Computed values

With DFT (PBEsol), we obtain for hexagonal WSi<sub>2</sub> (space group P6/mmm) a volume of 13.7 Å³ per atom. In the lab, WSi2 (I4/mmm) shows a volume of 13.48 Å³/atom (diffraction).